First-principles data

Formula, Symmetry, System, Method, Calculated energy band gap [eV], experiment
C8 Cr1 Ta4 W1 Zr2, P-1, +3% (001) biaxial strain, PBEsol, 0.00, -
distrontium iridium tetroxide, P4/mmm, -, r2SCAN, 0.98, "Sr2IrO4 (layered perovskite, K2NiF4 type, I41/acd): band gap 0.7 eV (77 K, scanning tunnelling spectroscopy)"
ThPb, P4/mmm, -, MVS, 0.00, -
Nb3Pd4Si4 (niobium palladium silicide), Immm, lattice fixed to that of Zr3Pd4Si4, HSE06, 0.00, -